Calculated properties

PdAuSn (space group I4mm, no. 107); SevenNet-0 (machine-learned potential); volume: 18.8 Å³/atom
Zr4AlSiN2 (space group P-6m2, no. 187); DFT-r2SCAN; volume: 15.9 Å³/atom
Ba2SrPbTe2S2 (space group P2/m, no. 10); vdW-DF-cx; volume: 34.5 Å³/atom
CsRbWF6 (space group P3m1); OFR2; volume: 17.3 Å³/atom
AgCu2SbTe4 (space group I-42m); DFT-PBEsol; volume: 28.7 Å³/atom
PtZnSi (space group F-43m); PET-MAD-S 1.6 (machine-learned potential); volume: 16.3 Å³/atom
TiSnO4 (space group I-4m2, no. 119), 1 + 1 superlattice; DFT-PBEsol; volume: 12.7 Å³/atom
Mg8SeSTe6 (space group Pm, no. 6); DFT-PBEsol; volume: 30.8 Å³/atom
yttrium orthoniobate (space group P2/c, no. 13); DFT (LDA); volume: 11.7 Å³/atom; vs observed: YNbO4 (C2/c): volume = 12.22 Å³/atom (diffraction)
stannite copper cadmium germanium selenide (space group I-42m, no. 121), +0.8% uniaxial strain along [100]; AM05; volume: 23.6 Å³/atom
SeAt (space group P-1, no. 2); PET-MAD-S 1.6+D3(BJ) (machine-learned potential) (remark: doubtful: it relaxed to a cell whose proportions differ from the given one's by over 8%); volume: 41.1 Å³/atom
ZrRuNiMg (space group F-43m); r2SCAN+rVV10; volume: 15.4 Å³/atom
silicon(IV) sulfide (space group P4_2/mnm, no. 136); vdW-DF3-opt1; volume: 17.5 Å³/atom; vs observed: SiS2 (I-42d): volume = 21.34 Å³/atom (diffraction)
Bi2O2Te (space group I4/mmm), +1% uniaxial strain along [001]; DFT-HSE06; volume: 20.2 Å³/atom
ScPt5Si (space group P4/mmm, no. 123); MACE-MPA-0 (machine-learned potential); volume: 15.9 Å³/atom
D022 VNi3 (space group I4/mmm, no. 139), -0.8% uniaxial strain along [001]; CHGNet 0.3.0 (machine-learned potential); volume: 11.1 Å³/atom; vs observed: unstrained VNi3 (I4/mmm): volume = 11.31 Å³/atom (diffraction)
K2SiF2Cl4 (space group C2/m, no. 12); DFT-r2SCAN; volume: 22.7 Å³/atom
silver aluminium diselenide (space group P6_3/mmc, no. 194); DFT-r2SCAN; volume: 23.2 Å³/atom; vs observed: AgAlSe2 (I-42d): volume = 23.83 Å³/atom (diffraction)
Zr4InSnN2 (space group P-6m2); r2SCAN+D3(BJ)-ATM; volume: 17.2 Å³/atom
WCoNiSi3 (space group Pmm2, no. 25); DFT-HSE06; volume: 13.4 Å³/atom
Cu4Si (space group Im-3m, no. 229); PET-MAD-S 1.6 (machine-learned potential); volume: 14.8 Å³/atom
CuCNS (space group P63mc), +1% biaxial strain in the (10-10) plane; DFT-r2SCAN; volume: 17.1 Å³/atom; vs observed: unstrained CuCNS (Pbca): volume = 16.53 Å³/atom (diffraction)
zirconium monogermanide (space group Fm-3m, no. 225); DFT-PBEsol; volume: 19.8 Å³/atom
La2ScCu (space group P4mm, no. 99); SCAN; volume: 26.9 Å³/atom
CaScGe2 (space group Amm2, no. 38); DFT-r2SCAN; volume: 21.6 Å³/atom
RbCdYBrCl5 (space group P1, no. 1); DFT-HSE06; volume: 34.4 Å³/atom
La4Ni2Zn2BC (space group I4/mmm, no. 139); r2SCAN+SOC; volume: 21.8 Å³/atom
RbPN2 (space group Fd-3m); rVV10; volume: 13.5 Å³/atom
nickel diselenide (space group P-3m1, no. 164); DFT (LDA); volume: 16.7 Å³/atom; vs observed: NiSe2 (Pa-3): volume = 17.67 Å³/atom (diffraction)
GdCoGe3 (space group Fmm2, no. 42); HISS; volume: 17.2 Å³/atom
GaAl2As3 (space group P3m1, no. 156), -2% biaxial strain in the (10-10) plane; GFN1-xTB (tight binding); volume: 21.9 Å³/atom
LaPb2 (space group I4_1/amd, no. 141); DFT (LDA); volume: 31.1 Å³/atom